Calculated properties

Q: What does DFT-HSE06 give for rhombohedral CrLa₂O₆Zn (112̄0) (R3̄) (thickness t = 11.1 Å)?
A: The VBM depth below vacuum is 6.4 eV.

Task: estimate the r²SCAN+D4 result for orthorhombic Ag₂O₃ (110) (Fdd2) (thickness t = 16.2 Å).
Answer: VBM depth below vacuum 6.3 eV

Q: What does TPSS give for Te substituting for S (next to 2 Hf and 1 Zr) in a sheet of Hf3ZrS8 (1 in 24)?
A: The VBM depth below vacuum is 6.3 eV.

Task: estimate the DFT-r2SCAN result for tetragonal GaNbO₆Sr₂ (100) (I4/m) (thickness t = 5.5 Å).
Answer: VBM depth below vacuum 5.1 eV

Q: What does r²SCAN+rVV10 give for a 2D sheet of orthorhombic GeS (2-layer)?
A: The VBM depth below vacuum is 5.1 eV.
Experiment gives GeS (orthorhombic layered, Pnma) an ionisation energy of 5.74 eV (XPS).

Q: What does PBEsol+D3(BJ) give for a 2D sheet of rhombohedral ClSbSe (R3̄m) (2-layer)?
A: The VBM depth below vacuum is 5.8 eV.

Task: estimate the DFT-HSE06 result for orthorhombic Cd₂HgTe₃ (010) (Imm2) (thickness t = 6.9 Å).
Answer: VBM depth below vacuum 5.5 eV

Task: estimate the DFT-HSE06 result for a thin film exposing the (110) face of MgTe₂Zn (approx. thickness 11 Å, Se instead of the outermost Te).
Answer: VBM depth below vacuum 6.1 eV

Q: What does DFT-PBEsol give for a thin film exposing the (001) face of BrSbSr₂ (around 10 Å thick, {100} surface in the parent cubic setting, substitutional Bi on the outermost Sb sites)?
A: The VBM depth below vacuum is 3.9 eV.

Q: What does HISS give for monoclinic LuO₆ScY₂ (010) (P2₁/c) (thickness t = 8.2 Å)?
A: The VBM depth below vacuum is 7.1 eV.

Task: estimate the HSE12s result for trigonal As₂LaLi₃ (101̄0) (P3̄m1) (thickness t = 11.2 Å).
Answer: VBM depth below vacuum 4.2 eV

Q: What does HSE06+D3 give for a 2D sheet of monoclinic AlBiSe (P2₁/m) (1 monolayer)?
A: The VBM depth below vacuum is 4.6 eV.

Q: What does HLE17 give for rhombohedral Mg₄Se₅Zn (112̄0) (R3m) (thickness t = 4.1 Å)?
A: The VBM depth below vacuum is 7.3 eV.

Q: What does r²SCAN+rVV10 give for a 2D sheet of monoclinic FLiO₃S (C2/m) (2-layer)?
A: The VBM depth below vacuum is 8.4 eV.

Task: estimate the DFT-HSE06 result for orthorhombic Cd₂MgTe₃ (110) (Cmc2₁) (thickness t = 4.5 Å).
Answer: VBM depth below vacuum 6.2 eV

Task: estimate the DFT (LDA) result for a thin film exposing the (112̄0) face of HgI₂Mg (~8 Å thick, indexed on the ordered crystal's axes, outermost I replaced by Br).
Answer: VBM depth below vacuum 5.3 eV

Task: estimate the r²SCAN+SOC result for orthorhombic GeSi (110) (Fmmm) (12.7 Å film with H-terminated surfaces).
Answer: VBM depth below vacuum 4.5 eV

Q: What does DFT-PBEsol give for the (100) surface of Hf2CuIn (I4/mmm) (4.4 Å film)?
A: The VBM depth below vacuum is 4.1 eV.

Task: estimate the DFT-HSE06 result for orthorhombic perovskite GeO₃Zn (100) (thickness t = 10.1 Å).
Answer: VBM depth below vacuum 7.6 eV

Task: estimate the DFT-PBEsol result for rhombohedral AlPSZn (112̄0) (R3m) (thickness t = 17.2 Å).
Answer: VBM depth below vacuum 5.8 eV

Q: What does DFT-HSE06 give for pyrite-type O₂Pb (001) (Pa3̄) (thickness t = 10.8 Å)?
A: The VBM depth below vacuum is 8.7 eV.

Task: estimate the HISS+SOC result for a sheet of Zr2Se3Te (Cc) (2 layers).
Answer: VBM depth below vacuum 5.7 eV

Q: What does r²SCAN+SOC give for orthorhombic CuLaS₂ (100) (Pnma) (thickness t = 7.2 Å)?
A: The VBM depth below vacuum is 5.1 eV.

Task: estimate the PBEsol+D3(BJ) result for the (110) surface of NaCuC2 (P4/mmm) (15.8 Å film).
Answer: VBM depth below vacuum 5.2 eV